PBEsol+D3(BJ) predicts that wurtzite ZnS (P63mc) (+2% biaxial strain in the (0001) plane) (remark: without LO-TO splitting) has a highest Γ-point phonon frequency of 345 1/cm. In experiments on unstrained ZnS (F-43m), the highest zone-centre phonon is 277.5 cm⁻¹ (16 K, Raman scattering).

PBEsol predicts that Pt3Cd3Ge2 (Pmm2, #25) has a DOS within ~0.2 eV of E_F of 0.348 states/eV per atom.

SevenNet-l3i5 (machine-learned potential) predicts that molybdenum monocarbide (P6_3mc, #186) has a volume per atom of 12.2 Å³ per atom.

PBEsol predicts that a 2D sheet of TiSTe (uniaxial strain ε_yy = -1.5%, y in-plane and ⊥ shortest lattice vector) has an electron work function of 5.03 eV.

LDA gives cubic vanadium monocarbide a density of 6.099 g/cm^3, an average nearest-neighbor distance ⟨d_NN⟩ of 2.046 angstrom, a cell length a of 4.093 angstrom and an average distance from the V site to its 6 nearest neighbors of 2.046 angstrom. As measured, VC (Fm-3m) has a density of 5.71 g/cm³ (cubic) and a = 4.165 Å (B1).

r2SCAN predicts that ordered Ta0.4Nb0.6C (P-6m2, #187) (lattice parameters set to Ta2Nb3N5 values) has a DOS within ~0.2 eV of E_F of 0.677 states/eV per atom.

PBEsol predicts that LiZrZn2 (Fm-3m, #225) (under 2 GPa pressure) has a volume per atom of 15.6 Å³ per atom.

PBE gives Pb4S2SeTe (R3m) a volume per atom of 29.8 Å³ per atom.